Simulation summary

Within HISS, Sc2CoSn in P4/mmm is found to have a calculated band gap of 0.00 eV.
HfRhPb in Pnma (+1.5% uniaxial strain along [100], other dimensions held) was studied in r2SCAN, where its calculated band gap equals 0.00 eV.
Sc4Ti2N in I4/mmm was studied in PBEsol+SOC, where its calculated band gap equals 0.00 eV.
Within GW (G0W0@PBEsol), Mg2Ti2Ir2InAl in P-4m2 is found to have a calculated band gap of 1.05 eV.
Hf2TiS4Se2 in P3m1 was studied in LDA, where its calculated band gap equals 0.00 eV.
Within r2SCAN, BaAgAlF6 in P312 (pressurized to 1.5 GPa) is found to have a calculated band gap of 3.49 eV.
Zr4Co3NiSi4 in I-42m (+1.5% biaxial strain in (001), no Poisson relaxation) was studied in r2SCAN, where its calculated band gap equals 0.00 eV.
Within HSE06, Rh3IrAl4 in P4/mmm (at 2.5 GPa) is found to have a calculated band gap of 0.00 eV.
Within LDA, Ta5W4 in P-3m1 is found to have a calculated band gap of 0.00 eV.
MnI3 in P63/mcm (udud magnetic order) was studied in LDA, where its calculated band gap equals 0.00 eV.
Pb4Ga4GeS12 in P-421c (biaxially strained by +3.6% in the (001) plane) was studied in DD-PBE0, where its calculated band gap equals 3.35 eV. Measurements on unstrained Pb4Ga4GeS12 (tetragonal, P-421c) find a band gap of 2.35 eV (approximate).
NiAg3 in P4/nmm was studied in WC, where its calculated band gap equals 0.00 eV.
Within DD-RSH-CAM, ScNbO4 in C2/c is found to have a calculated band gap of 5.80 eV. Experiment gives ScNbO4 (monoclinic wolframite-type, P2/c) a band gap of 4.8 eV (powder, UV-vis diffuse reflectance).
Within r2SCAN+D3(BJ), TaMo4Se10 in P1 (at 3 GPa) is found to have a calculated band gap of 0.00 eV.
VPt2SSe5 in P3m1 (FM) was studied in HSE06, where its calculated band gap equals 0.00 eV.
Cr2B3 in Cmcm (under +3.6% shear between [100] and [001]) was studied in WC, where its calculated band gap equals 0.00 eV.
Within HSE06@PBE, LiBC in P63/mmc is found to have a calculated band gap of 1.58 eV.
Within PBEsol, CaGa2Se2Te2 in Cccm (+2.4% biaxial strain in the (001) plane) is found to have a calculated band gap of 0.87 eV.
Within HSE06, CaAg2 in P6/mmm is found to have a calculated band gap of 0.00 eV.
Within HSE06, Ca2NiAu3Ga4 in P-4m2 (biaxially strained by +1.2% in the (100) plane) is found to have a calculated band gap of 0.00 eV.
InGa2TeSe2 in P3m1 was studied in LDA (remark: doubtful: the gap is so narrow that the bands may be crossed or inverted), where its calculated band gap equals 0.13 eV.
FeCu7 in Fm-3m (on the lattice of FeIr7) was studied in PBEsol+DMFT, where its calculated band gap equals 0.00 eV.
Within HSE06, Pd2CoNiGe2 in P-4m2 is found to have a calculated band gap of 0.00 eV.
ZrNi2Si2 in I4/mmm (biaxially strained by +2% in the (100) plane) was studied in PBEsol, where its calculated band gap equals 0.00 eV.